DFT-PBE gives InAlO3 in R3m (remark: without LO-TO splitting) a highest Γ-point phonon frequency of 629 cm^-1.
DFT-PBE gives the (010) facet of Ge2N2O in Cmc2_1 (film thickness 5.8 Å) an electron affinity χ of 4.91 eV.
SCAN gives neutral Va(Ge) in ordered Sn0.5Ge0.25Si0.25 in R3m (periodic cell with 28 atoms) an electronic density of states near the Fermi level (within about 0.4 eV) of 0.263 states/eV per atom.
revPBE+D3(BJ) gives the (110) facet of B1 RbH (film thickness 10.5 Å) a surface energy γ of 0.41 J/m².
PBE+D3(BJ) gives a two-dimensional crystal of ordered InSe0.5S0.5 in P-3m1 (N = 3 layers) an average nearest-neighbor distance ⟨dNN⟩ of 2.601 Å, a geometric thickness (center to center of the outermost atoms) of 21.72 Å and a mean interlayer spacing ⟨d⟩ of 8.221 Å.
PET-OMat-S (machine-learned potential) predicts that neutral Va(S) (site 3 of 5) in ordered Mg0.8Cd0.2S in Cm (30-atom supercell, referenced to the pure elements) has a ΔEf of 4.34 eV.
DFT-PBE gives SnGe2SeTe2 in P3m1 a CBM effective mass of 0.32 m₀.
DFT-r2SCAN gives the (110) surface of IrInBi in F-43m (9.1 Å film) (remark: doubtful: it includes the strain energy of another functional's geometry) a surface energy γ of 0.79 J/m².
PBE+D3(BJ) gives neutral Va(Al) (4-fold site) in a sheet of H2Al2SO3 (32-atom supercell, referenced to the pure elements) (remark: doubtful: it includes the strain energy of another functional's geometry) a ΔEf of 6.40 eV.
PET-OMAD-S (machine-learned potential) gives the (10-10) surface of Ta2NbC3 in P-3m1 (8.2 Å film) a surface energy γ of 3.63 J/m².
HSE06@PBE predicts that hexagonal InGaO3 in P63/mmc has a calculated minimum direct band gap of 3.396 eV. Measurements on InGaO3 (β-Ga2O3 type, C2/m) find a band gap of 3.3 eV (approximate).
DFT-PBEsol gives the (0001) surface of Au3Mg2 in P-3m1 (16.8 Å film) an average nearest-neighbor distance ⟨dNN⟩ of 2.704 Å, a z_max − z_min of the slab's atomic positions of 14.55 Å and a closest atom–atom distance of 2.658 Å.
DFT-PBEsol gives the (001) surface of CoP in Pnma (8.2 Å film) an electron work function of 5.13 eV.
DFT-PBE gives a neutral C interstitial in WP in P-6m2 (36-atom cell) an electronic density of states near the Fermi level (within about 0.4 eV) of 0.403 states/eV per atom.
DFT-r2SCAN gives W2MoSi6 in C222 an E_form of -0.30 eV/atom.
DFT-PBEsol predicts that In8RuP6As3 in Cm (large pair separation) has an a-axis length of 15.36 Å, a lattice parameter b of 12.49 Å, a c-axis lattice parameter of 9.880 Å and a minimum Ru–Ru separation of 6.565 Å.
HSE06@PBE predicts that the (11-20) facet of AlN (film thickness 7.8 Å) has an electron affinity χ of 2.61 eV. As measured, AlN (P63mc) has an electron affinity of 1.9 eV.
PBE+D3(BJ) gives the (10-10) facet of wurtzite AlAs (film thickness 10.5 Å) (remark: doubtful: it includes the strain energy of another functional's geometry) a surface energy γ of 0.84 J/m².
DFT-HSE06 gives Y2ScGaN4 in R3m a calculated band-gap energy of 1.53 eV.
rev-vdW-DF2 predicts that the (110) facet of Zn3SO2 in Cmc2_1 (film thickness 5.1 Å) has an electron affinity χ of 4.49 eV.
DFT-PBEsol gives Fe3Ge in Pm-3m an electronic density of states near the Fermi level (within about 0.2 eV) of 0.735 states/eV per atom, a Fermi velocity averaged over the Fermi surface of 2.588 10⁵ m/s, a spin polarization near the Fermi level of -64.30 % and a maximum site-projected spin moment of 2.155 Bohr magnetons. In experiments on Fe3Ge (Pm-3m), the ordered moment is 2.2 μB (for Fe, by magnetisation measurements).
RPBE predicts that ZnN2O6 in Pa-3 has a calculated largest energy gap near the Fermi level of 3.467 eV and a calculated gap between the highest occupied and lowest unoccupied levels of 3.467 eV.
DFT-HSE06 predicts that a two-dimensional crystal of SnPtS4 in C2/m (N = 3 layers) has a calculated minimum direct band gap of 1.871 eV.
DFT-r2SCAN gives a two-dimensional crystal of ordered GaSe0.5S0.5 an a-axis length of 3.679 Å, an average nearest-neighbor distance ⟨dNN⟩ of 2.399 Å, a geometric thickness (center to center of the outermost atoms) of 4.667 Å and a mean Se–neighbor distance (3 nearest neighbors) of 2.438 Å.